Simulation summary

ferroelectric LiTaO3 was studied in LDA, where its theoretical direct band gap equals 3.777 eV. Measurements on LiTaO3 (R3c) find a smallest direct gap of 4.9 eV (298 K).
post-perovskite CaSnO3 was studied in GW (G0W0 from PBEsol), where its theoretical direct band gap equals 4.244 eV.
Within mTASK, TeP2O6F2 (P-3) is found to have a theoretical direct band gap of 5.204 eV.
1T-PtS2 (P-3m1) (sheared by +3.38% between the [1-100] and [0001] axes) was studied in vdW-DF3-opt2 (remark: doubtful: it relaxed to a cell whose proportions differ from the given one's by over 8%), where its theoretical direct band gap equals 0.498 eV.
CdO (Fm-3m) (+1.2% equibiaxial strain in (001)) was studied in HSE06 (remark: doubtful), where its theoretical direct band gap equals 2.166 eV. When unstrained CdO (Fm-3m) is measured, the smallest direct gap is 2.2 eV.
Within PBEsol, TiGe3C4 (P3m1) is found to have a theoretical direct band gap of 1.519 eV.
ordered YSc0.5In0.5N2 (I4/mmm) (under 3 GPa) was studied in LDA, where its theoretical direct band gap equals 0.631 eV.
BaBiO2Br (I4mm) was studied in B3PW91, where its theoretical direct band gap equals 3.914 eV.
Within LMBJ, Na2CaGeCl6 (R3) (under 2 GPa) is found to have a theoretical direct band gap of 4.808 eV.
anti-K2NiF4-type Ca4Bi2O was studied in PBE0, where its theoretical direct band gap equals 2.455 eV.
Within HSE06@PBE, double perovskite Ba2ZnMoO6 is found to have a theoretical direct band gap of 4.215 eV.
Within WC, Sr2CaPbTe4 (P2/m) (+1.5% strain along the [001] axis, no transverse cell relaxation) is found to have a theoretical direct band gap of 2.026 eV.
Within Hartree-Fock, ordered Hg0.4Zn0.6Se0.8Te0.2 (R3m) (-1% equibiaxial strain in (0001)) is found to have a theoretical direct band gap of 6.212 eV.
Within PBEsol, ordered In0.5Ga0.5AlO3 (R-3) (uniaxial strain ∥ [0001]: +0.5%) is found to have a theoretical direct band gap of 3.375 eV.
ordered In0.5Ga0.5P0.25As0.75 (P3m1) was studied in HSE12s, where its theoretical direct band gap equals 0.592 eV.
SrTa2S5O (Cm) (uniaxial strain ∥ [001]: +2%) was studied in r2SCAN50, where its theoretical direct band gap equals 4.448 eV.
Cd2BiSbO6 (R-3) (on the lattice of Zn2BiSbO6) was studied in HSE06, where its theoretical direct band gap equals 3.515 eV.
Ga2AlPAs2 (P3m1) (under 2 GPa) was studied in WC, where its theoretical direct band gap equals 1.132 eV.
Pb3HgSTe3 (R3m) was studied in r2SCAN, where its theoretical direct band gap equals 0.933 eV.
Within AM05, CdAgPO4 (I-4) is found to have a theoretical direct band gap of 1.824 eV.
ordered In0.5Al0.5N (I-42d) (-1.5% strain along the [001] axis, no transverse cell relaxation) was studied in BEEF-vdW, where its theoretical direct band gap equals 1.390 eV. Experiment gives In0.5Al0.5N (alloy, wurtzite, P63mc) an optical gap of 2.56 eV (film, sputtered on sapphire, degenerate n-type 10^20-10^21 cm-3, Burstein-Moss shifted).
Mg7S3Te4 (Imm2) was studied in r2SCAN+rVV10, where its theoretical direct band gap equals 2.268 eV.
Within HSE06, hexagonal InGaO3 (P63/mmc) (+1.6% biaxial strain in the (11-20) plane, other dimensions held) is found to have a theoretical direct band gap of 3.183 eV. Measurements on unstrained InGaO3 (β-Ga2O3 type, C2/m) find a band gap of 3.3 eV (approximate).
Li2Ag2TiS4 (C222) was studied in r2SCAN, where its theoretical direct band gap equals 2.146 eV.
Bi3S3O2 (I4/mmm) was studied in HSE06+D3(BJ), where its theoretical direct band gap equals 0.738 eV.
Within HSE12s, Cu2SnTe3 (Imm2) (+1.6% biaxial strain in the (001) plane, other dimensions held) (remark: doubtful) is found to have a theoretical direct band gap of 0.342 eV.
InGa2BP4 (R3m) (+1% equibiaxial strain in (0001)) was studied in GW (G0W0 from HSE06), where its theoretical direct band gap equals 1.046 eV.
Within r2SCAN, LaScCu2O2Te2 (P4mm) is found to have a theoretical direct band gap of 1.149 eV.
Within HLE17, cubic BAs is found to have a theoretical direct band gap of 3.724 eV. Experimentally, it has a smallest direct gap of 4.12 eV (298 K, ellipsometry).
Ge2Bi2S5 (P-3m1) was studied in LDA, where its theoretical direct band gap equals 0.287 eV.
ZnTe (P6422) (uniaxial strain ∥ [0001]: +1.5%) was studied in DD-RSH-CAM, where its theoretical direct band gap equals 1.437 eV. When unstrained ZnTe (F-43m) is measured, the band gap is 2.26 eV.
Rb2MgSiO4 (I-42m) was studied in DD-RSH-CAM, where its theoretical direct band gap equals 7.811 eV.